DFT results

Ga2Al3N2As3 [R3m] was studied in PET-MAD-S 1.6 (machine-learned potential), where its stiffness matrix element C44 equals 46.60 GPa.

Sc3BiO6 [R3] was studied in MACE-MPA-0 (machine-learned potential), where its stiffness matrix element C44 equals 64.22 GPa.

Within GGA-PBEsol, PbSi3C2Ge2 [P3m1] is found to have a volume per atom of 16.1 Å³ per atom.

Ti7NiSi8 [Pm] (-1.2% equibiaxial strain in (001)) was studied in r²SCAN, where its maximum distance from Ti to its first-shell neighbors equals 2.894 Å and its strain along the (001) plane normal equals 1.026 %.

Within GGA-PBEsol, bismuth oxyfluoride [R-3m] (-3.6% equibiaxial strain in (0001)) is found to have a lowest optical phonon frequency at Γ (imaginary shown as negative) of 71.39 1/cm, a mean electronic dielectric constant ε_∞ of 4.766, a zero-frequency electronic refractive index (directional average) of 2.183 and a birefringence Δn (n_e − n_o) of -0.174. When unstrained BiOF (zavaritskite, P4/nmm) is measured, the refractive index is 2.213 (at 589 nm).

Within non-SCC DFTB (tight binding), willemite-II silicon nitride is found to have a volume per atom of 9.5 Å³ per atom. When Si3N4 (P63/m) is measured, the volume is 10.39 Å³/atom (150 K, diffraction).

Within rigid-ion Morse (force field), MnNiTi2O6 [R3] (shear strain of +3.38% between the [11-20] and [0001] directions) is found to have an elastic strain energy of 2.087 meV atom⁻¹ and a shear component of the stress tensor of 1.828 GPa.

Within PET-OMat-S (machine-learned potential), Mn6PtAl2 [P-62m] is found to have a K_0 of 51 GPa.

Within r²SCAN, CaCo2O4 [Pmmn] is found to have a volume per atom of 10.7 Å³ per atom.

ordered Cd0.5Hg0.5Se0.5Te0.5 [P3m1] (uniaxial strain ε = -1.5% along [0001]) was studied in r²SCAN (remark: doubtful: so small a gap may close between the k-points), where its calculated bandgap equals 0.08 eV.

ordered Sn0.125Ge0.875 [P3m1] was studied in DFT-LDA, where its volume per atom equals 24.0 Å³ per atom.

Within r²SCAN, SrCr2As2 [I4/mmm] (+2.4% uniaxial strain along [001]) (remark: doubtful: it relaxed to a cell whose proportions differ from the given one's by over 8%) is found to have a magnetization M of 0.00 μB/atom.

Within PET-MAD-S 1.6 (machine-learned potential), MgCdTe2 [R-3m] is found to have a volume per atom of 27.4 Å³ per atom.

Within DFT-LDA, WTaSe4 [P-3m1] is found to have a volume per atom of 20.3 Å³ per atom.

A freestanding sheet of bismuth tellurochloride (+1.6% uniaxial strain along the shortest lattice vector) was studied in GGA-PBE (remark: doubtful), where its IP equals 5.83 eV.

niobium nitride [I41md] was studied in r²SCAN, where its lowest optical phonon frequency at Γ (imaginary shown as negative) equals 220.2 1/cm.